First-principles data

| crystal | space group | system | theory | remark | result | lab value |
|---|---|---|---|---|---|---|
| ReTcAlB2 | Cmcm | spin-orbit: if heavy | the Boltzmann equation for a metal (r2SCAN, scaled by Ziman's formula, with PBEsol's spin-orbit correction) | - | ρ_ph(77 K) from Ziman's resistivity formula 6.57 uOhm cm | - |
| LiSr₂As | R3m | - | r2SCAN+rVV10 | - | V/N 32.5 Å³ per atom | - |
| mercurous molybdate (Hg₂MoO₄) | Pc | (0 1 0)-oriented surface | DFT (r2SCAN) | - | surface energy γ 0.16 J/m2 | - |
| BiSb4S8 | F-43m | - | r2SCAN+rVV10 | - | V/N 28.0 Å³ per atom | - |
| (1 1 0) Zn₄B₆O₁₃ surface | I-43m | - | DFT (r2SCAN) | - | E_vac − E_VBM 6.17 eV | - |
| RbNa₂PO₄ | Pna2₁ | - | DFT (r2SCAN) | - | total magnetic moment per atom 0.00 μB per atom | - |
| Rh3GaBi2 | P-62m | (20-21) surface | DFT (r2SCAN) | - | surface energy γ 0.82 J/m2 | - |
| KVCl6 | C2/c | (111) surface | r2SCAN+rVV10 | - | surface energy γ 0.17 J/m2 | - |
| ordered SiTe₀.₅S₁.₅ | P222₁ | - | r2SCAN+rVV10 | - | aa component of the lattice thermal conductivity tensor at 300 K (BTE with r2SCAN force constants) 4.18 W m-1 K-1; κ_lat,b (300 K, BTE, r2SCAN) 3.81 W m-1 K-1; lattice contribution to the c-axis thermal conductivity at 300 K from Boltzmann transport theory at the r2SCAN level 4.48 W m-1 K-1; Λ at κ_cum/κ_L = 0.5 (r2SCAN phonon BTE, 300 K) 28.1 nm; average lattice thermal conductivity κ_L at 300 K without isotope scattering (Boltzmann transport equation, r2SCAN) 4.29 W m-1 K-1; four-phonon (4ph) share of scattering among the phonons responsible for heat transport at 300 K from the Peierls–Boltzmann equation in r2SCAN 12.5 % | - |
| ThRuAsO | P4/nmm | - | isotropic Eliashberg theory in PBEsol | - | isotropic Eliashberg T_c 8.7 K | - |
| CsNb₂O₆ | Fd-3m | - | DFT (r2SCAN) | - | rigidity modulus 61 GPa; tensile modulus 154 GPa | - |
| Ti₅Sn₃O₁₆ | P-4m2 | - | r2SCAN+U | - | density 4.80 g/cc; E_hull (compound itself excluded from the hull) 52 meV per atom | - |
| copper(II) oxide (CuO) | Pbcm | - | r2SCAN+U | - | calculated Kane energy parameter of the lowest vertical band-to-band transition 0.03 eV; calculated energy of the absorption threshold above the fundamental gap 0.23 eV; 589 nm birefringence 1.839; index of refraction at 589 nm 3.75 | CuO (C2/c): refractive index = 2.63 (at 589 nm, 298 K); CuO (tenorite, C2/c): size of the birefringence = 0.54 (single crystal) |
| LiInSeS | P3m1 | carriers: electrons | HSE06 with spin-orbit coupling where it matters, at 300 K | - | n-type DOS effective mass m_d* at the HSE06 level 1.41 m_0 | - |
| (0001) Hf₂CI₂ surface | P-3m1 | - | r2SCAN+D4 | - | work function 3.45 eV | - |
| Pt2GeP2S | Pca21 | - | hybrid DFT (HSE06) | - | HSE06 lattice thermal conductivity in the a direction at 300 K from the phonon BTE 37.97 W m-1 K-1; lattice thermal conductivity κ_b at 300 K from HSE06 BTE calculations 32.32 W m-1 K-1; c-axis lattice thermal conductivity at 300 K from the Boltzmann transport equation with HSE06 41.15 W m-1 K-1; HSE06 BTE mean free path Λ_50 at 50% thermal conductivity accumulation at 300 K 273.3 nm; isotopically pure mean κ_L at 300 K (HSE06, BTE) 38.53 W m-1 K-1; relative weight of the four-phonon channel in the scattering of phonons that carry heat, from HSE06-based Boltzmann transport at 300 K 2.4 % | - |
| Mg₅In | Cmcm | - | DFT (r2SCAN) | - | avg. imaginary dielectric constant from band-to-band transitions (800–2500 nm) 76.1; average C_abs/V of a small sphere in water (λ = 700–1350 nm) 1.0 μm² per μm³; average C_abs/V of a small sphere in water (λ = 400–700 nm) 5.0 μm² per μm³ | - |
| Li₄Te | R-3m | - | r2SCAN+rVV10 | - | V/N 19.9 Å³ per atom | - |
| wurtzite-derived Zn₂PN₃ | - | - | DD-RSH-CAM with spin-orbit coupling | - | calculated band gap 4.86 eV | band gap = 3.7 eV (powder, diffuse reflectance) |
| LiCuO | I4/mmm | temperature: 600, bands: hse06, doping: 21 | Boltzmann transport at a constant relaxation time (r2SCAN's bands fitted to HSE06's, with spin-orbit coupling) | - | CRTA Seebeck coefficient α at an n-type doping level of 10²¹ cm⁻³ and 600 K -59 μV/K; conductivity effective mass m*_c at 600 K for an electron concentration of 10²¹ cm⁻³ 0.78 m_0; electron complexity factor at 600 K and n = 10²¹ cm⁻³ 1.5; peak thermoelectric power factor (PF) for electrons at 600 K with a constant relaxation time of 10 fs 17.3 μW/(cm K²); maximum n-type power factor along the best axis at 600 K (τ = 10 fs) 18.9 μW/(cm K²); n-type PF_best/PF_worst at 600 K and the optimal doping for the best axis 1.1 | - |
| K₂BiIrO₆ | Fm-3m | - | DFT (r2SCAN) | - | rigidity modulus 54 GPa; tensile modulus 137 GPa | - |
| AIS (AgInS₂) | P3m1 | - | DFT (r2SCAN) | - | bulk modulus B 71 GPa | AgInS2 (chalcopyrite, I-42d): bulk modulus = 54.1 GPa |
| V2Mo3O14 | Pc | - | r2SCAN+U | without LO-TO splitting | highest phonon wavenumber at q = 0 (without LO–TO splitting) 1066 cm⁻¹ | - |
| ZnGa₁₀Al₂As₂Se₁₃ | Cm | - | DFT (r2SCAN) | - | r2SCAN electronic dielectric constant 7.32 | - |
| Zn2WMo2O8 | Cmc21 | temperature: 300 | hybrid DFT (HSE06) | - | c-axis lattice thermal conductivity at 300 K from the Boltzmann transport equation with HSE06 6.23 W m-1 K-1 | - |
| ordered Sn₀.₃₇₅Ge₀.₅Si₀.₁₂₅ | P-43m | - | r2SCAN+rVV10 | - | total magnetic moment per atom 0.00 μB per atom | - |
| Mg₂CdSb₂ | P4₂/nmc | - | hybrid DFT (HSE06) | - | calculated E_g^dir 1.36 eV | - |
| Ca2In | Pnma | - | DFT (r2SCAN) | - | √⟨v_F²⟩ 2.66 10⁵ m/s; plasma frequency for light polarized along a 2.13 eV; plasma frequency for light polarized along b 1.92 eV; plasma frequency ω_p along c 1.56 eV | - |
| Si₁₆BC₁₄N | P-42m | - | DFT (r2SCAN) | - | bulk modulus B 221 GPa | - |
| LaGaN₂ | Pbca | - | the Wannier-Mott model (on r2SCAN's masses and permittivity) | by the Wannier-Mott model | calculated electron–hole binding energy counted in the optical gap E_opt 0.15 eV | - |
| Pb₈Ti₈O₂₃ | Pm | - | r2SCAN+U | - | V/N 13.3 Å³ per atom | - |
| Rh₂Sb | Fm-3m | spin-orbit: if heavy | the bands' velocities (r2SCAN, with PBEsol's spin-orbit correction) | - | r2SCAN plasma frequency 5.77 eV | - |